r2SCAN+rVV10 predicts that SrPbCl2I2 in P-1 has a min. optical phonon freq. at Γ (imag. as negative) of 29.65 cm⁻¹. SCAN0 gives GaAlPSb in Pmm2 (+3% biaxial strain in the (010) plane) (remark: doubtful) a calculated electronic band gap of 1.19 eV. r²SCAN predicts that L12 MnNi3 (+1.6% biaxial strain in the (001) plane) has a N(E) within ~0.2 eV of E_F of 0.495 states/eV per atom, a Fermi-surface average of v_F of 4.621 10⁵ m/s, a spin polarisation of the electronic states near the Fermi level of -28.32 %, a largest atomic spin magnetic moment of 3.642 μB, a strain energy of 4.317 meV atom⁻¹ and an average in-plane stress (tensile positive) of 3.622 GPa. When unstrained MnNi3 (Pm-3m) is measured, the ordered moment is 3.2 μB (for Mn, ordered alloy). PBEsol gives Heusler ScCu2In in Fm-3m (-1% biaxial strain in the (001) plane) a calculated electronic band gap of 0.00 eV. r²SCAN predicts that K2Cd2SnTe4 in C2/m has a density ρ of 4.869 g/cc, a nearest-neighbor distance averaged over all atoms of 3.036 Å, an a-axis lattice constant of 17.09 Å, a b of 4.611 Å, a lattice parameter c of 8.584 Å and a lattice parameter β (conventional cell) of 110.0 °. optB86b-vdW predicts that HfZrC in Pmn21 (on the lattice of HfTiC) has a N(E) within ~0.2 eV of E_F of 0.637 states/eV per atom. PBEsol predicts that Sr2PdPtO6 in P312 has a heat of formation of -1.58 eV atom⁻¹. r²SCAN gives FrNa2AsS4 in I-42m (+1.5% biaxial strain in the (100) plane) a lattice parameter c of 9.048 Å, a density ρ of 3.295 g/cc, a nearest-neighbor distance averaged over all atoms of 2.517 Å, a d_min(Na–first shell) of 2.838 Å, a distance from Na to its farthest first-shell neighbor of 2.894 Å and an ε_⊥ (normal to the (100) plane) of -1.126 %. PBEsol gives CsCl-type RuSi in Pm-3m (remark: without LO-TO splitting) a highest-frequency Γ mode without LO–TO splitting of 242 cm⁻¹. r²SCAN predicts that Ca6S5Se in C2/m (-3% uniaxial strain along [100], other dimensions held) has a strain energy of 7.834 meV atom⁻¹ and a uniaxial tensile stress (negative in compression) of -3.652 GPa. r²SCAN predicts that SrRh2B2N in I4/mmm (at 10 GPa) has a volume of 12.0 Å^3/atom. optPBE-vdW gives Cs2PdH4 in P42/mnm (+2.4% uniaxial strain along [001]) a strain energy of 0.437 meV atom⁻¹ and a uniaxial tensile stress (negative in compression) of 0.301 GPa. r²SCAN predicts that Ta2Ir in I4/mcm has a density ρ of 17.68 g/cc, a nearest-neighbor distance averaged over all atoms of 2.684 Å, an a-axis lattice constant of 6.294 Å, a lattice parameter c of 5.254 Å and an average nearest-neighbor distance at the 10-coordinate Ir site of 2.696 Å. LDA predicts that SrFe2SiP in I4mm (remark: doubtful: it includes the strain energy of another functional's geometry) has a heat of formation of -0.76 eV atom⁻¹. PBEsol predicts that PdTe3Se2 in P2/m (remark: doubtful: the cell and its end members may not have kept one structure) has an excess enthalpy over a mechanical mixture of P2/m PdTe5 and P2/m PdSe5 of -20.76 meV atom⁻¹. SevenNet-0 (machine-learned potential) gives AlFeO3 in Amm2 (remark: not the ground state) a volume of 11.1 Å^3/atom. In experiments on AlFeO3 (Pna21), the volume is 9.82 Å³/atom (30 K, diffraction).